DFT results

| Compound | Space group | Functional | Result | measured |
|---|---|---|---|---|
| orthorhombic CoPS | Pmn2$_1$ | DFT (r2SCAN) | bulk modulus K 158 GPa | - |
| cubic TlBaScF$_6$ | F-43m | r2SCAN0 | heat of formation -3.76 eV atom⁻¹ | - |
| triclinic Sr$_2$NbMoO$_6$ | P-1 | DFT (r2SCAN) | calculated density 5.89 g/cc; E$_{coh}$ 6.19 eV atom⁻¹ | - |
| hexagonal Hf$_3$NiCu$_2$Al$_3$ | P-62m | DFT (r2SCAN) | G-modulus 84 GPa; modulus of elasticity 211 GPa | - |
| tetragonal Ca$_2$NpSnN | P4/mmm | DFT (r2SCAN) | calculated density 6.42 g/cc; E$_{coh}$ 4.31 eV atom⁻¹ | - |
| hexagonal GdIrSn | P-62m | DFT (PBE) | heat of formation -0.82 eV atom⁻¹ | - |
| rhombohedral Li$_6$Dy$_4$S$_9$ | R3m | DFT (r2SCAN) | cell volume per atom 20.5 Å³/atom | - |
| orthorhombic Y$_3$CoRuSi$_3$ | Cmc2$_1$ | DFT (r2SCAN) | calculated density 5.65 g/cc; energy above the lowest-energy combination of other phases 33 meV per atom; E$_{coh}$ 5.48 eV atom⁻¹; density of states at the Fermi level 0.39 per eV per atom | - |
| cubic MnOsIrGa | F-43m | DFT (r2SCAN) | heat of formation -0.29 eV atom⁻¹ | - |
| AuPS4 | C2/c | DFT (r2SCAN) | energy release (−ΔE) on reactive uptake of O$_2$ 5.08 eV per molecule; first-step O$_2$ uptake by mass 11.2 % | - |
| rhombohedral Li$_3$TlHg$_2$Te$_4$ | R3m | hybrid DFT (HSE06) | calculated minimum direct band gap 0.82 eV | - |
| hexagonal CsI | P6$_3$/mmc | DFT (PBE) | net magnetic moment μ 0.00 μB per atom | - |
| rhombohedral InIrF$_6$ | R-3 | DFT (r2SCAN) | cell volume per atom 13.3 Å³/atom | - |
| trigonal Tl$_4$Ba$_3$O$_5$ | P-3m1 | hybrid DFT (HSE06) | calculated band-gap energy 1.89 eV | - |
| fergusonite LaNbO$_4$ | C2/c | DD-r2SCANH with spin-orbit coupling | calculated band-gap energy 6.26 eV | band gap = 4.35 eV (monoclinic fergusonite, powder, UV-vis diffuse reflectance) |
| monoclinic MnSiF$_7$ | P2$_1$ | r2SCAN+U+rVV10 | net magnetic moment μ 0.00 μB per atom | - |